With r²SCAN, we obtain for tetragonal Hf3 O10 Zr2 (#139) a formation energy of -3.81 eV/atom. With DFT-LDA, we obtain for orthorhombic Al2 As1 Ga1 In1 P3 (#38) (Amm2 ordering, 100% unlike pairs) (remark: doubtful: it includes the strain energy of another functional's geometry) a formation energy of -0.42 eV/atom. With TPSS, we obtain for trigonal C2 Ge2 Si3 Zr1 (#156) (remark: doubtful: it includes the strain energy of another functional's geometry) a formation energy of 0.01 eV/atom. With GGA-PBEsol, we obtain for Ta2V3CN4 (Amm2) a formation energy of -1.06 eV/atom. Experimentally, MoN (phase not stated) has a formation enthalpy of -17 kcal/mol. Calculations on NiAs-type MoN (P63/mmc) with MACE-MPA-0 (machine-learned potential) yield a formation energy of -0.38 eV/atom. Experiment gives SrMg2 (P63/mmc) a formation enthalpy of -21.4 kJ/mol. Calculations on SrMg2 (I4/mmm) with PET-OMAD-S (machine-learned potential) yield a formation energy of -0.03 eV/atom. With PBE+D3(BJ), we obtain for monoclinic Ge5 Si2 Sn5 (#8) (remark: doubtful: it includes the strain energy of another functional's geometry) a formation energy of 0.09 eV/atom. With GGA-PBE, we obtain for rhombohedral Al4 Co3 Ni1 (#146) a formation energy of -0.48 eV/atom.